r2SCAN meta-GGA run on BaPdSn6 (No. 123) finished: worst-axis ρ0λ = 19.4 ×10⁻¹⁶ Ω m²
r²SCAN+rVV10 run on ZnScInTe3 (Cmcm) finished: average Bader volume of Zn = 15.2 Å3, average Bader volume of Sc = 12.0 Å3, average Bader volume of In = 28.1 Å3, average Bader volume of Te = 39.0 Å3
r²SCAN+rVV10 shifted to the HSE06 gap run on Tl2TcCl6 (No. 164) finished: no(589 nm) = 2.29, n (E ∥ c, λ = 589 nm) = 2.24
r2SCAN meta-GGA run on Ba2Ga5Ge3 (No. 72) finished: ε1 at 633 nm = 7.6, imaginary part of the dielectric constant at a wavelength of 633 nm = 19
r²SCAN+rVV10 shifted to the HSE06 gap run on Ba6N3HCl2 (No. 164) finished: calculated energy difference ΔE (absorption onset minus band gap) = 0.36 eV, direct-transition absorption onset at α = 10 × 10⁴ cm⁻¹ = 2.86 eV, direct-transition absorption coefficient α(589 nm) = 0.21 per μm, ideal solar cell efficiency for a 0.5 μm thick absorber with direct absorption only = 14.9 %
r²SCAN+rVV10 run on C28H16N10NiS4 (No. 82) finished: valence-band separation Ev1 − Ev2 within the VBM spin channel = 0.26 eV, energy separation between the spin-up and spin-down valence-band maxima = 0.21 eV
r²SCAN+U run on Mn3Nb(PO4)4 (P1) finished: effective mass of electrons = 19.00 m_e
r²SCAN+rVV10 run on BeS (No. 164) finished: Pugh's ratio B/G = 1.75, longitudinal sound velocity = 5.87 km/s, transverse sound velocity = 3.34 km/s, mean sound velocity vm = 3.71 km/s, Debye temp. = 441 K, minimum lattice thermal conductivity = 1.1 W/m·K
r²SCAN+rVV10 shifted to the HSE06 gap run on C13H13N3O2 (No. 4) finished: refractive index extrapolated to infinite wavelength = 1.87, clamped-ion dielectric permittivity ε(∞) = 3.48, n at 589 nm = 2.00, double refraction at long wavelengths = 0.223, birefringence (λ = 589 nm) = 0.363, νd = 5.1
HSE06 hybrid DFT run on FeTaO4 (No. 60) finished: size of the largest magnetic moment inside any iron atomic sphere = 4.07 μB; vs observed: FeTaO4 (P42/mnm): ordered moment 2.96 μB (for Fe, 77 K)
HSE06 hybrid DFT run on Cs6AuH5 (No. 12) finished: calculated direct band gap = 2.88 eV, calculated band-gap energy (incl. SOC) = 2.84 eV, calculated lowest direct energy gap with spin–orbit effects = 2.84 eV
r2SCAN meta-GGA run on YbAuIn (No. 189) finished: cell volume per atom = 23.0 Å³/atom; vs observed: volume 23.02 Å³/atom (diffraction)
r2SCAN meta-GGA run on Li4CeO4 (No. 63) finished: r2SCAN band gap before spin-orbit correction = 2.14 eV
r2SCAN meta-GGA run on IrZn13 (No. 12) finished: single-crystal elastic constant C46 = -3.1 GPa
r2SCAN meta-GGA run on Sr2SnN2 (No. 64) finished: incompressibility = 65 GPa
r2SCAN meta-GGA run on Mg3Rh4B2 (P2/m) finished: Rh 4d electron count per atom (filled states) = 8.5, barycentre of the filled part of the Rh 4d band referenced to the Fermi energy = -2.92 eV, B 2p electron count per atom (filled states) = 2.5, barycentre of the filled part of the B 2p band referenced to the Fermi energy = -5.11 eV
r2SCAN meta-GGA run on C13H13N3O6 (No. 2) finished: r2SCAN band gap before spin-orbit correction = 2.68 eV
r2SCAN meta-GGA run on CaAu2 (No. 194) finished: partial DOS of Ca 3d states at EF per eV and Ca atom = 0.25, partial DOS of Au 5d states at EF per eV and Au atom = 0.048
r2SCAN meta-GGA run on Ti3NiPd3As4 (No. 6) finished: Vzz(Ni) = -2.05 ×10²¹ V/m², electric field gradient asymmetry η at the nickel nucleus = 0.91, magnitude of the Ni quadrupole coupling constant = 8.04 MHz, maximum nickel nuclear quadrupole resonance (NQR) frequency = 4.54 MHz
r²SCAN+U run on Mg2CrWO6 (P1) finished: Cr 3d electron count per atom (filled states) = 4.1, centroid of the occupied Cr 3d PDOS (E_VBM = 0) = -3.31 eV, W 5d electron count per atom (filled states) = 3.2, centroid of the occupied W 5d PDOS (E_VBM = 0) = -5.53 eV, O 2p electron count per atom (filled states) = 5.1, centroid of the occupied O 2p PDOS (E_VBM = 0) = -4.59 eV
r2SCAN meta-GGA run on Sr3WO5Cl2 (No. 63) finished: first-neighbor distance r(W–O) = 1.74 Å, first-neighbor distance r(Sr–O) = 2.46 Å, first-neighbor distance r(Sr–Cl) = 3.04 Å
r2SCAN meta-GGA run on SrMg4Cu (No. 51) finished: reflectivity at 450 nm = 76 %, reflectivity at 550 nm = 77 %, reflectivity at 633 nm = 73 %, reflectivity at 650 nm = 73 %
r2SCAN meta-GGA run on Nb5Co (No. 65) finished: μ_0M_s = 0.097 T, Fermi-level spin polarization = 16 %
r2SCAN meta-GGA run on Y2Ag5 (No. 72) finished: Vzz(Y) = 2.33 ×10²¹ V/m², electric field gradient asymmetry η at the yttrium nucleus = 0.60
r²SCAN shifted to the HSE06 gap run on K2Pd(NO3)4 (No. 14) finished: direct-transition absorption onset at α = 1 × 10⁴ cm⁻¹ = 4.80 eV, calculated energy difference ΔE (absorption onset minus band gap) = 0.69 eV, direct-transition absorption onset at α = 10 × 10⁴ cm⁻¹ = 4.93 eV, direct-transition absorption coefficient α(589 nm) = 0.00 per μm, ideal solar cell efficiency for a 0.5 μm thick absorber with direct absorption only = 0.0 %
r²SCAN+U+rVV10 run on KMgMnBr6 (No. 163) finished: cell volume per atom = 30.9 Å³/atom
r2SCAN meta-GGA run on K2BaPb4 (No. 15) finished: K 3p electron count per atom (filled states) = 6.0, barycentre of the filled part of the K 3p band referenced to the Fermi energy = -15.66 eV, Ba 5p electron count per atom (filled states) = 6.0, barycentre of the filled part of the Ba 5p band referenced to the Fermi energy = -14.34 eV, Pb 6s electron count per atom (filled states) = 1.7, barycentre of the filled part of the Pb 6s band referenced to the Fermi energy = -8.31 eV
r²SCAN+U+rVV10 run on Tl2InVBr6 (No. 2) finished: V 3d electron count per atom (filled states) = 3.5, centroid of the occupied V 3d PDOS (E_VBM = 0) = -2.19 eV, Br 4p electron count per atom (filled states) = 5.4, centroid of the occupied Br 4p PDOS (E_VBM = 0) = -2.54 eV
r2SCAN meta-GGA run on Pd3B (No. 62) finished: Pd 4d electron count per atom (filled states) = 9.2, barycentre of the filled part of the Pd 4d band referenced to the Fermi energy = -3.15 eV, B 2p electron count per atom (filled states) = 2.3, barycentre of the filled part of the B 2p band referenced to the Fermi energy = -4.80 eV
r²SCAN+U run on FeIn2AlO6 (No. 146) finished: average Bader volume of Fe = 7.7 Å3, average Bader volume of In = 11.7 Å3, average Bader volume of Al = 3.3 Å3, average Bader volume of O = 12.3 Å3
r2SCAN meta-GGA run on Li2CuP4O12 (No. 2) finished: calculated band-gap energy = 1.98 eV
r2SCAN meta-GGA run on YHf2P3 (P-3m1) finished: mean imaginary part of the interband dielectric function from 800 to 2500 nm = 23